Simulation summary

compound  symmetry  system  theory  remark  result  experiment
Sn2MgO3  No. 67  free-standing 2D crystal, 2-layer  DFT-LDA  -  ionization energy 4.11 eV  -
zinc silicon nitride  No. 156  neutral N vacancy (V_N) (next to 1 Si), 36-atom supercell, -0.75% in-plane biaxial strain, (0001)-oriented in the ordered crystal's frame, pure-element reservoirs  DFT (PBEsol)  -  E_f 1.66 eV  -
Al8Sb7As  No. 42  -  PET-OMAD-S (machine-learned potential)  -  atomic volume 28.3 Å³ per atom  -
platinum disulfide  No. 164  free-standing 2D crystal, 3-layer  DFT (r2SCAN)  -  calculated band-gap energy 0.68 eV  PtS2 (1T layered, P-3m1): band gap 1.03 eV (few layers, film, 3.8 nm, 77 K, STS)
Tl4In3GaSe8  No. 111  -  HSE06@PBE  -  calculated band-gap energy 1.10 eV  -
Ge2SSe  No. 11  free-standing 2D crystal, 2-layer  HSE06@PBE  -  ionization energy 5.14 eV  Ge2SSe (alloy, Pnma): ionisation energy 5.6 eV (XPS)
CdHgZn3S5  R3m  -  PET-OMat-S (machine-learned potential)  -  wavenumber of the lowest-lying optical phonon at the Brillouin zone centre (negative if imaginary) 28.41 cm-1  -
Ti2HfCN2  No. 156  neutral Ti vacancy (V_Ti) (next to 6 N), in-plane strain: +2.4% biaxial, plane: (0001), cell size: 24 atoms, μi = μi(pure element)  DFT (PBEsol)  -  E_f 4.28 eV  -
molybdenum trioxide  -  P replacing O (P_O) (site 1 of 3) in a sheet, with 8.33% phosphorus  DFT (PBEsol)  -  cell spin magnetic moment 1 μ_B; highest spin moment of any atom 0.286 μ_B  -
WNbS2Se2  No. 156  neutral Li in an interstitial position (Li_i), 24-atom simulation cell, with respect to the elemental phases  PET-MAD-S 1.6 (machine-learned potential)  doubtful: it includes the strain energy of another functional's geometry  E_f -1.95 eV  -
wurtzite ZnTe  P63mc  (10-10) surface, 11.1 Å film  HSE06@PBE  -  CBM depth below vacuum 3.06 eV  ZnTe (cubic, F-43m): electron affinity 3.53 eV (298 K)
argutite (germanium dioxide)  -  (100) surface plane, 8.9-Å-thick slab  HSE03  -  CBM depth below vacuum 5.86 eV  -